Compound; Symmetry; Case; Functional; Remark; Electron affinity (EA) [eV]; measured
alpha-GeSe; -; 2D form, number of layers: 3; LDA; -; 3.93; GeSe (Pnma): electron affinity 4.27 eV (ionisation energy less the band gap)
wurtzite CdTe (10-10) surface; -; 4.0 Å thick film; LDA; -; 3.82; CdTe (F-43m): electron affinity 4.28 eV
ordered Hf0.5Zr0.5O2 (010) surface; P2_1/m; 7.2 Å thick film; PBE; -; 2.35; -
ordered SnSe0.5S1.5; -; 2D form; r2SCAN+D3(BJ); -; 5.20; -
orthorhombic GeS; -; 2D form, number of layers: 2; HSE06@PBE; -; 3.18; GeS (Pnma): electron affinity 4.11 eV (photoemission ionisation energy minus band gap)
AlScO3 (11-20) surface; R3c; 7.6 Å thick film; PBE; -; 2.81; -
SnPb2O3; P2_1/m; 2D form, number of layers: 2; LDA; -; 2.93; -
Al2Ga2P3Cl3; -; thin film exposing the (100) face, thickness ≈ 10 Å, indices referred to the ordered cell, Sb substituted for the outermost P; PBEsol; -; 3.77; -
CaCl2 (110) surface; Fm-3m; 9.4 Å thick film; HSEsol; -; 1.43; -
Cd2Pb3SeTe4 (11-20) surface; R-3m; 4.4 Å thick film; PBE; -; 3.63; -
GaIn5Te5Se; -; 2D form; HSE06@PBE; doubtful; 3.99; -
ordered SnS0.5Se1.5; P2_1/m; 2D form, number of layers: 2; r2SCAN; -; 5.20; -
SnO2; P6_3mc; 2D form, number of layers: 2; LDA; doubtful; 6.68; SnO2 (P42/mnm): electron affinity 5 eV
rock-salt PbSe; Fm-3m; (110) surface, 4.4 Å film; revTPSS; -; 3.13; PbSe (Fm-3m): electron affinity 4.2 eV
3R-MoTe2; -; 2D form, number of layers: 2; rev-vdW-DF2; doubtful; 4.08; MoTe2 (P63/mmc): electron affinity 4.14 eV (film, 5.6 nm, UPS valence edge combined with the Tauc gap)
HgCd2S2Te (11-20) surface; P3m1; 6.4 Å thick film; PBEsol; -; 4.11; -
SnSi2Ge3; I-4m2; (100) surface, 6.1 Å film, hydrogen-capped; PBEsol; -; 3.48; -
La2ZnP2Te (11-20) surface; P-6m2; 6.9 Å thick film; PBE; -; 3.26; -
Cd4MgSSe4 (100) surface; Imm2; 4.3 Å thick film; PBEsol; -; 3.79; -
GeBi2Te4; R-3m; sheet, 2 layers; rVV10; -; 4.46; -
Ga8Te3SeS4; -; 2D form; LDA; doubtful; 4.45; -
ordered In0.5Ga0.5S; R3m; 2D form, number of layers: 4; PBE+D3(BJ); doubtful; 5.35; -
HfSSe; P3m1; 2D form, 1L; r2SCAN+rVV10; doubtful; 4.99; -
ZnHgSSe (11-20) surface; R3m; 8.3 Å thick film; PBE; -; 4.56; -